Experimentally, unstrained As2 In2 Sr1 (hexagonal EuIn2P2 type, P63/mmc) has a = 4.222, c = 18.11 Å (single crystal, 200 K, single-crystal X-ray diffraction). According to r²SCAN, As2 In2 Sr1 in P63/mmc (under uniaxial strain of -1.2% in the [11-20] direction) has an a of 4.248 Å, a unit cell dimension c of 18.27 Å, a theoretical density of 5.469 g/cm3, a mean nearest-neighbor separation of 2.799 Å, a shortest In nearest-neighbour distance of 2.711 Å and a maximum first-shell bond length around indium of 2.791 Å.
At the GGA-PBE level, Fe1 O8 Sc1 Ta2 in Imm2 (same cell size and shape as ScAlTa2O8) shows a mean nearest-neighbor separation of 1.974 Å and a mean distance d_avg of the 6 nearest atoms from the Fe site of 2.026 Å.
As measured, unstrained FeCO3 (R-3c) has a volume of 9.75 Å³/atom (diffraction). At the GGA-PBEsol level, siderite (iron(II) carbonate) (under uniaxial strain of -1.5% in the [1-100] direction) shows a mean atomic volume of 9.4 A^3/atom.
At the DFT-LDA level, Hf1 S1 Se1 in P-3m1 (at a pressure of 4 GPa) (remark: without LO-TO splitting) shows a highest phonon wavenumber at q = 0 (without LO–TO splitting) of 339 cm⁻¹.
Experiment gives Al1 Au2 Mn1 (Fm-3m) a saturation moment per atom of 0.775 μB. According to DFT-LDA, Al1 Au2 Mn1 in Fm-3m has a total magnetic moment per atom of 0.94 μB/atom.
According to GGA-PBEsol, ordered Ge0.2Si0.8C in I-4 (under uniaxial strain of -3% in the [110] direction) has a CBM effective mass of 0.31 m_0.
At the AM05+U level, thortveitite-type zinc pyrovanadate (remark: doubtful) shows a hole effective mass (harmonic mean over directions) of 1.407 m_0.
At the rev-vdW-DF2 level, GeBi2Sb2Te7 in P3m1 (+1.5% biaxial strain in the (0001) plane, other dimensions held) shows a mean nearest-neighbor separation of 3.076 Å, a shortest Sb nearest-neighbour distance of 3.051 Å and a maximum first-shell bond length around antimony of 3.222 Å.
According to GGA-PBEsol, Al1 Ga1 Sc2 Se6 in R3 has a heat of formation of -1.13 eV/atom.
According to r²SCAN, Al1 In3 N2 P2 in Cm has a mean atomic volume of 19.0 A^3/atom.
According to RPBE, Cr1 N3 Nb1 Ti1 in P-3m1 has a theoretical E_g of 0.00 eV.
At the PBE0@PBE level, GaAl4P5 in Imm2 (-1% uniaxial strain along [010]) shows a theoretical E_g of 2.81 eV.
According to DFT-LDA, Hf1 S1 Se3 Sn1 in P3m1 (at a pressure of 4.5 GPa) (remark: without LO-TO splitting) has a highest phonon wavenumber at q = 0 (without LO–TO splitting) of 346 cm⁻¹.
When BaPd2As2 (I4/mmm) is measured, the band gap is 0 eV (a metal, no gap). According to GGA-PBE, ThCr2Si2-type BaPd2As2 in I4/mmm (relaxed from I4/mmm) has a theoretical E_g of 0.00 eV.
At the HSE06@PBE level, C1 Se1 Zn1 Zr1 in P3m1 shows a theoretical smallest direct gap of 1.272 eV.
According to PBE+rVV10L, ordered MnS0.5Se0.5 in P4mm (+1.5% equibiaxial strain in (001)) has a highest spin magnetic moment among all atomic sites of 3.693 μ_B.
At the DFT-LDA level, CoFePt2Ni4 in Pmmm shows a theoretical density of 13.37 g/cm3, a mean nearest-neighbor separation of 2.529 Å, an a of 3.581 Å, a b-axis lattice constant of 3.582 Å, a unit cell dimension c of 7.163 Å and a mean distance d_avg of the 12 nearest atoms from the Co site of 2.530 Å.
At the PET-OMat-S (machine-learned potential) level, Y2In3N5 in I4/mmm shows a lowest q = 0 optical phonon frequency ν_opt (minus sign if imaginary) of 83.62 cm⁻¹.
At the GGA-PBE level, Co4 Ni1 O8 Pd1 Pt2 in C2/m (remark: doubtful) shows a total magnetic moment per atom of 0.04 μB/atom.
According to vdW-DF, Al3 O6 Y1 in C2/m has a CBM effective mass of 0.41 m_0.
In experiments on Si0.5Ge0.5 (alloy, amorphous), the optical gap is 1.43 eV (film, hydrogenated a-Si,Ge:H, about 50 at.% Ge, magnetron sputtered, Tauc plot). At the GW (G₀W₀@PBEsol) level, ordered Si0.5Ge0.5 in R-3m shows a theoretical E_g of 0.92 eV.
At the RPBE level, Se5 Ta1 V1 in I4mm shows a near-Fermi-level density of states (DOS, window half-width ≈ 0.2 eV) of 0.563 states/eV per atom, a near-E_F spin polarization of 36.44 % and a highest spin magnetic moment among all atomic sites of 0.902 μ_B.
According to PET-OMAD-S+D3(BJ) (machine-learned potential), HgBr (mercury monobromide) in I4/mmm ([110]–[001] shear strain: +2.25%) has a ΔE vs. the undeformed cell of 0.418 meV/atom and a shear stress of 0.217 GPa.
At the DFT-LDA level, ordered Ta0.5Nb0.5N in Imm2 (+3% equibiaxial strain in (001)) shows a ΔE vs. the undeformed cell of 48.63 meV/atom and an average in-plane stress (tensile positive) of 23.43 GPa.